Computed values

| formula | space group | system | theory | result | expt. |
|---|---|---|---|---|---|
| Y3ScIn4B4N12 | P3m1 | - | DFT-PBEsol | crystal density 5.470 g/cm^3; mean distance to the closest neighbouring atom 1.880 Å; lattice parameter a 6.617 Å; unit cell dimension c 7.864 Å; mean bond length between the B site and its 6 nearest neighbours 1.867 Å | - |
| In2GaN3 | P3m1 | - | DFT-PBE | crystal density 6.447 g/cm^3; mean distance to the closest neighbouring atom 2.071 Å; lattice parameter a 3.455 Å; unit cell dimension c 8.508 Å; mean bond length between the N site and its 4 nearest neighbours 2.121 Å | - |
| Al2B4N3As3 | Amm2 | - | r2SCAN+rVV10 | crystal density 3.317 g/cm^3; mean distance to the closest neighbouring atom 1.697 Å; lattice parameter a 6.940 Å; lattice parameter b 3.176 Å; unit cell dimension c 16.54 Å; average first-shell bond length around the As site 1.923 Å | - |
| selenospinel CuRh2Se4 | - | -0.8% (001) biaxial strain | DFT-r2SCAN | crystal density 7.153 g/cm^3; mean distance to the closest neighbouring atom 2.412 Å; shortest Rh–neighbor distance in the first coordination shell 2.481 Å; d_max from Rh to its first coordination shell 2.487 Å; out-of-plane strain ε⊥ for the (001) orientation 0.851 % | - |
| Pb2LaNbO6 | Pmm2 | - | DFT (LDA) | crystal density 7.478 g/cm^3; mean distance to the closest neighbouring atom 2.067 Å; lattice parameter a 3.932 Å; lattice parameter b 7.871 Å; unit cell dimension c 5.325 Å; mean bond length between the La site and its 6 nearest neighbours 2.429 Å | - |
| CuAsTe2 | R-3m | - | DFT-r2SCAN | crystal density 7.088 g/cm^3; mean distance to the closest neighbouring atom 2.814 Å; lattice parameter a 4.029 Å; unit cell dimension c 19.69 Å; mean bond length between the As site and its 6 nearest neighbours 2.915 Å | - |
| Hf5WN6 | P4/mmm | - | DFT-PBEsol | crystal density 14.47 g/cm^3; mean distance to the closest neighbouring atom 2.208 Å; lattice parameter a 3.151 Å; unit cell dimension c 13.41 Å; mean bond length between the W site and its 6 nearest neighbours 2.227 Å | - |
| Fe5Co3 | Im-3m | +1.6% (001) biaxial strain | DFT-PBEsol | crystal density 8.476 g/cm^3; mean distance to the closest neighbouring atom 2.439 Å; shortest Fe–neighbor distance in the first coordination shell 2.439 Å; d_max from Fe to its first coordination shell 2.439 Å; out-of-plane strain ε⊥ for the (001) orientation -1.651 % | - |
| ordered Zr0.25Hf0.75N | R-3m | - | DFT-PBE | crystal density 12.03 g/cm^3; mean distance to the closest neighbouring atom 2.261 Å; lattice parameter a 3.216 Å; unit cell dimension c 31.57 Å; mean bond length between the Hf site and its 6 nearest neighbours 2.263 Å | - |
| ordered TlGaS0.5Se1.5 | P3m1 | - | PBE+D3(BJ) | crystal density 6.324 g/cm^3; mean distance to the closest neighbouring atom 2.573 Å; lattice parameter a 3.907 Å; unit cell dimension c 16.23 Å; mean bond length between the Tl site and its 4 nearest neighbours 2.640 Å | - |
| LiBiZr2O6 | P4/mmm | - | DFT-PBE | crystal density 5.840 g/cm^3; mean distance to the closest neighbouring atom 2.223 Å; lattice parameter a 4.109 Å; unit cell dimension c 8.325 Å; mean bond length between the Zr site and its 6 nearest neighbours 2.076 Å | - |
| ordered Cd0.2Mg0.8S | R3m | - | DFT-PBEsol | crystal density 2.672 g/cm^3; mean distance to the closest neighbouring atom 2.453 Å; lattice parameter a 4.024 Å; unit cell dimension c 49.19 Å; mean bond length between the Mg site and its 4 nearest neighbours 2.452 Å | - |
| ErScAuGa | F-43m | - | DFT-PBEsol | crystal density 9.738 g/cm^3; mean distance to the closest neighbouring atom 2.982 Å; lattice parameter a 6.887 Å; mean bond length between the Er site and its 8 nearest neighbours 2.982 Å | - |
| Sr2HfNbO6 | Pmmm | - | DFT-r2SCAN | crystal density 6.667 g/cm^3; mean distance to the closest neighbouring atom 2.198 Å; lattice parameter a 4.068 Å; lattice parameter b 4.070 Å; unit cell dimension c 8.162 Å; mean bond length between the Nb site and its 6 nearest neighbours 2.030 Å | - |
| BSb | F-43m | - | DFT-PBE | crystal density 5.981 g/cm^3; mean distance to the closest neighbouring atom 2.286 Å; lattice parameter a 5.280 Å; mean bond length between the B site and its 4 nearest neighbours 2.286 Å | - |
| MnCoNiPb | F-43m | - | DFT-PBE | crystal density 10.79 g/cm^3; mean distance to the closest neighbouring atom 2.667 Å; lattice parameter a 6.160 Å; mean bond length between the Pb site and its 8 nearest neighbours 2.667 Å | - |
| PtPdCo2 | C2/m | - | DFT-PBEsol | crystal density 13.48 g/cm^3; mean distance to the closest neighbouring atom 2.604 Å; lattice parameter a 8.603 Å; lattice parameter b 2.652 Å; unit cell dimension c 4.601 Å; β (conventional cell) 100.2 ° | - |
| InBNSb | R3m | - | DFT-PBEsol | crystal density 6.354 g/cm^3; mean distance to the closest neighbouring atom 1.885 Å; lattice parameter a 3.617 Å; unit cell dimension c 18.09 Å; mean bond length between the Sb site and its 3 nearest neighbours 2.287 Å | - |
| LiCu3Si2 | P-3m1 | - | DFT-PBE | crystal density 4.762 g/cm^3; mean distance to the closest neighbouring atom 2.436 Å; lattice parameter a 3.741 Å; unit cell dimension c 14.60 Å; mean bond length between the Si site and its 6 nearest neighbours 2.470 Å | - |
| Fe2Co4InSi | R-3m | - | DFT-PBEsol | crystal density 8.682 g/cm^3; mean distance to the closest neighbouring atom 2.362 Å; lattice parameter a 4.020 Å; unit cell dimension c 20.11 Å; mean bond length between the In site and its 14 nearest neighbours 2.703 Å | - |
| ordered Cs0.5Na0.5HO | Pm | - | DFT-PBEsol | crystal density 2.923 g/cm^3; mean distance to the closest neighbouring atom 1.503 Å; lattice parameter a 4.599 Å; lattice parameter b 4.117 Å; mean bond length between the Cs site and its 15 nearest neighbours 3.241 Å | - |
| Li2Cl3 | R-3c | - | DFT-PBEsol | crystal density 2.160 g/cm^3; mean distance to the closest neighbouring atom 2.423 Å; lattice parameter a 6.424 Å; unit cell dimension c 15.52 Å; mean bond length between the Cl site and its 4 nearest neighbours 2.496 Å | - |
| CdS | P3m1 | - | DFT-PBE | crystal density 4.609 g/cm^3; mean distance to the closest neighbouring atom 2.566 Å; lattice parameter a 4.192 Å; unit cell dimension c 27.36 Å; mean bond length between the Cd site and its 4 nearest neighbours 2.566 Å | CdS (hexagonal, P63mc): density 4.82 g/cm³ (298 K) |
| CaMg2Bi2 | P-3m1 | - | DFT-PBE | crystal density 5.488 g/cm^3; mean distance to the closest neighbouring atom 3.023 Å; lattice parameter a 4.787 Å; unit cell dimension c 7.726 Å; mean bond length between the Ca site and its 6 nearest neighbours 3.327 Å | density 5.8 g/cm³ (Al2CaSi2 type, direct density measurement), a = 4.733, c = 7.678 Å (CaAl2Si2 type, trigonal, 300 K, neutron powder diffraction) |